HfZr2CN2 [P3m1] / PET-OMAD-S (machine-learned potential) / shear modulus (Hill average): 147.7 GPa / Young's modulus (Hill average): 365.9 GPa / elastic constant C11: 422.5 GPa / elastic constant C12: 127.4 GPa / elastic constant C13: 153.9 GPa / elastic constant C33: 386.6 GPa
trigonal ordered Ga0.5Al0.5As0.5Sb0.5 [P3m1] / DFT (PBE) (remark: doubtful) / shear modulus (Hill average): 29.07 GPa / Young's modulus (Hill average): 73.57 GPa / elastic constant C11: 90.15 GPa / elastic constant C12: 38.25 GPa / elastic constant C13: 23.93 GPa / elastic constant C33: 118.8 GPa
CsSrF3 [Pm-3m] / DFT (PBEsol) / shear modulus (Hill average): 22.23 GPa / Young's modulus (Hill average): 57.20 GPa / elastic constant C11: 97.86 GPa / elastic constant C12: 18.11 GPa / elastic constant C44: 14.71 GPa
cubic Hf4CN3 [Pm-3m] / PET-MAD-S 1.6 (machine-learned potential) / shear modulus (Hill average): 154.5 GPa / Young's modulus (Hill average): 383.6 GPa / elastic constant C11: 552.0 GPa / elastic constant C12: 95.04 GPa / elastic constant C44: 118.3 GPa / Poisson's ratio (Hill average): 0.241
cubic Nb3VC4 [Pm-3m] / SevenNet-0 (machine-learned potential) / shear modulus (Hill average): 123.0 GPa / Young's modulus (Hill average): 327.1 GPa / elastic constant C11: 576.6 GPa / elastic constant C12: 192.6 GPa / elastic constant C44: 90.53 GPa / Poisson's ratio (Hill average): 0.330
fluorite-type CoSi2 [Fm-3m] / GFN1-xTB (tight binding) / shear modulus (Hill average): 42.35 GPa / Young's modulus (Hill average): 117.5 GPa / elastic constant C11: 215.4 GPa / elastic constant C12: 152.9 GPa / elastic constant C44: 51.91 GPa; vs observed: Young's modulus 160 GPa, C11 225 GPa (single crystal, 298 K, ultrasonic), C12 138 GPa (single crystal, 298 K, ultrasonic), C44 84 GPa (single crystal, 298 K, ultrasonic)
rhombohedral GaAl3As3Bi [R3m] / DFT-LDA / shear modulus (Hill average): 35.24 GPa / Young's modulus (Hill average): 89.38 GPa / elastic constant C11: 116.7 GPa / elastic constant C12: 43.91 GPa / elastic constant C13: 31.89 GPa / elastic constant C33: 129.7 GPa
NaBiSn2O6 [P4/mmm] / SevenNet-0+D3(BJ) (machine-learned potential) / shear modulus (Hill average): 76.51 GPa / Young's modulus (Hill average): 197.3 GPa / elastic constant C11: 282.1 GPa / elastic constant C12: 73.77 GPa / elastic constant C13: 96.70 GPa / elastic constant C33: 311.4 GPa
Li2CdSiTe4 [I-4] / PET-OMAD-S (machine-learned potential) / shear modulus (Hill average): 11.11 GPa / Young's modulus (Hill average): 29.32 GPa / elastic constant C11: 36.52 GPa / elastic constant C12: 19.60 GPa / elastic constant C13: 23.52 GPa / elastic constant C33: 37.16 GPa
cubic CsSnBr3 [Pm-3m] / DFT (PBEsol) / shear modulus (Hill average): 9.78 GPa / Young's modulus (Hill average): 25.62 GPa / elastic constant C11: 53.05 GPa / elastic constant C12: 7.17 GPa / elastic constant C44: 5.06 GPa
trigonal In2GaPAs2 [P3m1] / DFT (PBE) / shear modulus (Hill average): 29.35 GPa / Young's modulus (Hill average): 74.56 GPa / elastic constant C11: 95.17 GPa / elastic constant C12: 34.11 GPa / elastic constant C13: 29.20 GPa / elastic constant C33: 111.8 GPa
h-BN / GFN1-xTB (tight binding) / shear modulus (Hill average): 79.68 GPa / Young's modulus (Hill average): 197.6 GPa / energy relative to the R3m structure: -0.32 meV/atom; vs observed: Young's modulus 85.22 GPa (hexagonal, ceramic, 297 K, hot-pressed, 97% BN, parallel to molding pressure); BN (zincblende, F-43m): shear modulus 399 GPa (single crystal, Brillouin scattering)
RuCoNiAl6 [P3m1] / SevenNet-0 (machine-learned potential) / shear modulus (Hill average): 27.34 GPa / Young's modulus (Hill average): 76.38 GPa / elastic constant C11: 149.5 GPa / elastic constant C12: 106.9 GPa / elastic constant C13: 108.5 GPa / elastic constant C33: 165.7 GPa
tetragonal In3P2Sb [I-4m2] / MACE-MPA-0 (machine-learned potential) / shear modulus (Hill average): 22.49 GPa / Young's modulus (Hill average): 59.50 GPa / elastic constant C11: 90.46 GPa / elastic constant C12: 32.10 GPa / elastic constant C13: 45.87 GPa / elastic constant C33: 74.70 GPa
rhombohedral TiRhAl2 [R-3m] / PET-OMat-S (machine-learned potential) / shear modulus (Hill average): 40.31 GPa / Young's modulus (Hill average): 108.5 GPa / elastic constant C11: 184.5 GPa / elastic constant C12: 51.39 GPa / elastic constant C13: 93.78 GPa / elastic constant C33: 235.2 GPa
tetragonal ordered Hf0.5Zr0.5GeO4 [I-4] / MACE-MPA-0+D3(BJ) (machine-learned potential) / shear modulus (Hill average): 94.47 GPa / Young's modulus (Hill average): 247.9 GPa / elastic constant C11: 400.1 GPa / elastic constant C12: 152.7 GPa / elastic constant C13: 141.4 GPa / elastic constant C33: 318.6 GPa